Crystal	Space group	Case	Theory	Remark	Result	observed
Hf3TiC2N2	P4/mmm	-	PBEsol	without LO-TO splitting	maximum zone-center phonon frequency (no LO-TO splitting) 690 cm-1	-
LaYTl$_{2}$TeS$_{3}$	Pm	-	PBEsol	-	orientationally averaged effective hole mass (harmonic average) 0.400 m_0; Hill shear modulus 18.14 GPa; aggregate Young's modulus Y (VRH) 45.76 GPa; highest Gamma-point phonon wavenumber of the calculated cell 249.6 cm-1; mixing enthalpy with respect to P2/m LaYTl$_{2}$S$_{4}$ and P2/m LaYTl$_{2}$Te$_{4}$ 21.68 meV atom⁻¹; Poisson's ratio ν$_{H}$ in the Hill approximation 0.261	-
Ag$_{2}$CdGeSe$_{3}$S	Cm	-	PET-MAD-S 1.6+D3(BJ) (machine-learned potential)	-	cell volume per atom 25 Å³/atom	-
post-perovskite MgGeO$_{3}$	Cmcm	+2.25% uniaxial strain along [010], other dimensions held	r²SCAN50	-	computed energy gap 8.1 eV	unstrained MgGeO3 (Pbca): optical gap 5.68 eV (polycrystal, 295 K, diffuse reflectance)
TbFe2B2	I4/mmm	-	r2SCAN	doubtful: it relaxed to a cell whose proportions differ from the given one's by over 8%	frequency of the lowest Γ-point optical mode (negative values denote imaginary frequencies) 146.2 cm-1	-
MgCd3S4	P3m1	+3% uniaxial strain along [0001]	PBEsol+D3(BJ)	-	strain energy 3.771 meV atom⁻¹; longitudinal stress in uniaxial tension (+) or compression (−) 1.800 GPa	-
Sc$_{2}$Ni$_{2}$GeSi	P$\bar{6}$m2	-	HISS	-	computed energy gap 0.0 eV	-
4H-Ge	-	+1.2% biaxial strain in the (11-20) plane	GFN1-xTB (tight binding)	-	frequency of the lowest Γ-point optical mode (negative values denote imaginary frequencies) 41.98 cm-1	-
HfTi$_{4}$Se$_{10}$	P$\bar{3}$m1	-	r2SCAN	-	DOS near E$_{F}$ (about ±0.4 eV) 0.273 states/eV per atom	-
MoSiGe	P3$_{2}$12	at 6 GPa	optB88-vdW	-	cell volume per atom 14 Å³/atom	-
Ti$_{3}$C$_{2}$N	P$\bar{3}$m1	-	r2SCAN	without LO-TO splitting	maximum zone-center phonon frequency (no LO-TO splitting) 702 cm-1	-
FeMn$_{3}$B$_{2}$	Fmm2	-1% biaxial strain in the (001) plane	r2SCAN	without LO-TO splitting	maximum zone-center phonon frequency (no LO-TO splitting) 635 cm-1	-
Ba$_{3}$V$_{2}$O$_{8}$	R$\bar{3}$m	-1.5% uniaxial strain along [1-100]	r2SCAN	-	cell volume per atom 16 Å³/atom	unstrained Ba3V2O8 (R-3m): volume 15.70 Å³/atom (diffraction)
K$_{2}$HgSe	Fm$\bar{3}$m	-	PBEsol	-	CBM effective mass 0.36 m_0	-
Mg2Cd2Hg2TeS5	C2	+1.5% uniaxial strain along [010]	r2SCAN	-	frequency of the lowest Γ-point optical mode (negative values denote imaginary frequencies) 18.38 cm-1	-
In3GaPSb3	Pm	-	SevenNet-l3i5 (machine-learned potential)	-	cell volume per atom 32 Å³/atom	-
NiO	P42/mmc	-	SCAN+rVV10	-	DOS near E$_{F}$ (about ±0.4 eV) 0.334 states/eV per atom	-
Sc2HfP2	Immm	-	HSE06	-	DOS near E$_{F}$ (about ±0.2 eV) 0.464 states/eV per atom; Hill shear modulus 46.89 GPa; aggregate Young's modulus Y (VRH) 119.8 GPa; Poisson's ratio ν$_{H}$ in the Hill approximation 0.277; isotropic aggregate V$_{P}$ 5.325 km/s; transverse elastic wave velocity in the polycrystal 2.956 km/s	-
Al$_{3}$NAs$_{2}$	I$\bar{4}$m2	at 12 GPa	r2SCAN	-	cell volume per atom 16 Å³/atom	-
AgMg2InO4	I-42m	-	SevenNet-0+D3(BJ) (machine-learned potential)	-	cell volume per atom 14 Å³/atom	-
HgGa$_{4}$Sb$_{4}$Te	R3m	-	HSE06	-	heat of formation -0.2 eV atom⁻¹	-
TaZnBi	I4/mmm	-	HSE06	-	frequency of the lowest Γ-point optical mode (negative values denote imaginary frequencies) 69.19 cm-1	-
anatase (TiO$_{2}$)	-	+1% biaxial strain in the (100) plane	PBEsol	-	cell volume per atom 11 Å³/atom	unstrained TiO2 (I41/amd): volume 11.36 Å³/atom (diffraction)
Sr$_{2}$Pb$_{4}$Te$_{5}$S	C2/m	-	HSE06	-	computed energy gap 1.7 eV	-